DFT results

YCd3 (space group Fm-3m) by PBEsol => length of lattice vector a 7.047 Å, mass density 8.090 g/cm³, average nearest-neighbor distance ⟨d_NN⟩ 3.051 Å, avg. distance from Y to its 8 NNs 3.051 Å [experimental value: a = 7.412 Å (diffraction)]
MnP-type IrSi (space group Pnma) by r2SCAN => length of lattice vector a 5.551 Å, b-axis lattice constant 3.249 Å, unit-cell parameter c 6.286 Å, mass density 12.90 g/cm³, average nearest-neighbor distance ⟨d_NN⟩ 2.409 Å, avg. distance from Ir to its 6 NNs 2.472 Å [experimental value: a = 5.546 Å (powder, on the paper's own axes), density = 13.065 g/cm³ (X-ray)]
Sr2AgPdAu8 (space group P-6m2), 1 + 1 superlattice by r2SCAN (remark: doubtful: differences from other cells or methods may come from unequal k-meshes, smearings or other settings) => length of lattice vector a 5.625 Å, unit-cell parameter c 9.194 Å, avg. distance from Pd to its 6 NNs 2.797 Å, avg. distance from Ag to its 6 NNs 2.822 Å
Co2PtNi3 (space group Amm2, No. 38) by PBEsol => length of lattice vector a 4.067 Å, b-axis lattice constant 2.570 Å, unit-cell parameter c 13.01 Å, mass density 11.94 g/cm³, average nearest-neighbor distance ⟨d_NN⟩ 2.448 Å, avg. distance from Ni to its 12 NNs 2.517 Å
TiCu3 (space group Pmmn, No. 59) by r2SCAN => length of lattice vector a 4.276 Å, b-axis lattice constant 5.390 Å, unit-cell parameter c 4.390 Å, mass density 7.828 g/cm³, average nearest-neighbor distance ⟨d_NN⟩ 2.518 Å, avg. distance from Cu to its 12 NNs 2.615 Å
Sr3CaCu2Sb2 (space group P-4m2) by HSE06 => length of lattice vector a 5.495 Å, unit-cell parameter c 7.773 Å, mass density 4.765 g/cm³, average nearest-neighbor distance ⟨d_NN⟩ 3.344 Å, avg. distance from Cu to its 14 NNs 3.589 Å
Zr2InAl (space group Cmmm, No. 65) by r2SCAN => length of lattice vector a 6.158 Å, b-axis lattice constant 8.666 Å, unit-cell parameter c 3.097 Å, mass density 6.515 g/cm³, average nearest-neighbor distance ⟨d_NN⟩ 3.076 Å, avg. distance from Al to its 12 NNs 3.080 Å
4Hb-TaS2 (space group P63/mmc) by r²SCAN+D3(BJ) => length of lattice vector a 3.341 Å, unit-cell parameter c 23.81 Å, mass density 7.072 g/cm³, average nearest-neighbor distance ⟨d_NN⟩ 2.464 Å, avg. distance from Ta to its 6 NNs 2.464 Å [experimental value: a = 3.332, c = 23.62 Å (4Hb); TaS2 (hexagonal): density = 6.86 g/cm³ (298 K)]
CsCl-type IrAl by r2SCAN => length of lattice vector a 2.994 Å, mass density 13.56 g/cm³, average nearest-neighbor distance ⟨d_NN⟩ 2.593 Å, avg. distance from Ir to its 8 NNs 2.593 Å [experimental value: a = 2.983 Å (CsCl type), density = 13.709 g/cm³ (X-ray)]
Hf6FeSe2 (space group P-62m, No. 189) by r2SCAN => length of lattice vector a 7.479 Å, unit-cell parameter c 3.459 Å, mass density 12.73 g/cm³, average nearest-neighbor distance ⟨d_NN⟩ 2.703 Å, avg. distance from Hf to its 2 NNs 2.685 Å
scheelite-type CaMoO4 (space group I41/a, No. 88) by r2SCAN => length of lattice vector a 5.236 Å, unit-cell parameter c 11.39 Å, mass density 4.253 g/cm³, average nearest-neighbor distance ⟨d_NN⟩ 1.891 Å, avg. distance from Mo to its 4 NNs 1.780 Å [experimental value: a = 5.226, c = 11.43 Å (scheelite, 298 K, X-ray diffraction), density = 4255 kg/m³ (tetragonal 4/m, single crystal)]
cubic LaAlO3 (space group Pm-3m, No. 221) by HSE06 => length of lattice vector a 3.776 Å, mass density 6.594 g/cm³, average nearest-neighbor distance ⟨d_NN⟩ 2.045 Å, avg. distance from La to its 12 NNs 2.670 Å [experimental value: a = 3.792 Å (cubic, cubic cell); LaAlO3 (rhombohedral perovskite, R-3c): density = 6.51 g/cm³]
Mo2IrCo (space group P4/mmm) by r2SCAN => length of lattice vector a 3.797 Å, unit-cell parameter c 3.836 Å, mass density 13.30 g/cm³, average nearest-neighbor distance ⟨d_NN⟩ 2.685 Å, avg. distance from Mo to its 12 NNs 2.694 Å
PtAu3 (space group R-3m, No. 166) by r2SCAN => length of lattice vector a 2.877 Å, unit-cell parameter c 28.31 Å, mass density 19.30 g/cm³, average nearest-neighbor distance ⟨d_NN⟩ 2.859 Å, avg. distance from Au to its 12 NNs 2.887 Å
YGe3 (space group Cmcm, No. 63) by r2SCAN => length of lattice vector a 4.022 Å, b-axis lattice constant 21.10 Å, unit-cell parameter c 3.897 Å, mass density 6.160 g/cm³, average nearest-neighbor distance ⟨d_NN⟩ 2.606 Å, avg. distance from Ge to its 2 NNs 2.596 Å
MoIrCo2 (space group Ama2) by r2SCAN => length of lattice vector a 4.234 Å, b-axis lattice constant 9.178 Å, unit-cell parameter c 5.224 Å, mass density 13.29 g/cm³, average nearest-neighbor distance ⟨d_NN⟩ 2.546 Å, avg. distance from Mo to its 12 NNs 2.625 Å
Li2PbPH (space group Cmcm, No. 63) by r2SCAN => length of lattice vector a 4.179 Å, b-axis lattice constant 11.09 Å, unit-cell parameter c 7.045 Å, mass density 5.147 g/cm³, average nearest-neighbor distance ⟨d_NN⟩ 2.183 Å, avg. distance from Pb to its 17 NNs 3.225 Å
KAuCl4 (space group C2/c, No. 15) by HSE06 => length of lattice vector a 12.49 Å, b-axis lattice constant 5.821 Å, unit-cell parameter c 10.12 Å, mass density 3.501 g/cm³, average nearest-neighbor distance ⟨d_NN⟩ 2.472 Å, cell angle beta (conventional cell) 103.1 ° [experimental value: KAuCl4 (monoclinic, P21/c): density = 3.75 g/cm³]
W2BC2 (space group Imm2, No. 44) by r2SCAN => length of lattice vector a 2.850 Å, b-axis lattice constant 3.276 Å, unit-cell parameter c 10.03 Å, mass density 14.27 g/cm³, average nearest-neighbor distance ⟨d_NN⟩ 1.883 Å, avg. distance from W to its 8 NNs 2.313 Å
LiCo2Si (space group Fm-3m, No. 225) by r2SCAN => length of lattice vector a 5.409 Å, mass density 6.418 g/cm³, average nearest-neighbor distance ⟨d_NN⟩ 2.342 Å, avg. distance from Co to its 8 NNs 2.342 Å
KAu2P (space group I-42d, No. 122) by r2SCAN => length of lattice vector a 5.794 Å, unit-cell parameter c 14.57 Å, mass density 6.302 g/cm³, average nearest-neighbor distance ⟨d_NN⟩ 2.645 Å, avg. distance from P to its 4 NNs 2.334 Å
Be4CoAl (space group F-43m) by HSE06 => length of lattice vector a 5.915 Å, mass density 3.914 g/cm³, average nearest-neighbor distance ⟨d_NN⟩ 2.201 Å, avg. distance from Co to its 16 NNs 2.478 Å
InCu5 (space group P-3m1, No. 164) by r2SCAN => length of lattice vector a 2.752 Å, unit-cell parameter c 12.46 Å, mass density 8.790 g/cm³, average nearest-neighbor distance ⟨d_NN⟩ 2.545 Å, avg. distance from Cu to its 12 NNs 2.662 Å
HgSnSe (space group Cmme, No. 67) by r2SCAN => length of lattice vector a 5.988 Å, b-axis lattice constant 6.054 Å, unit-cell parameter c 9.183 Å, mass density 7.948 g/cm³, average nearest-neighbor distance ⟨d_NN⟩ 2.829 Å, avg. distance from Hg to its 8 NNs 3.283 Å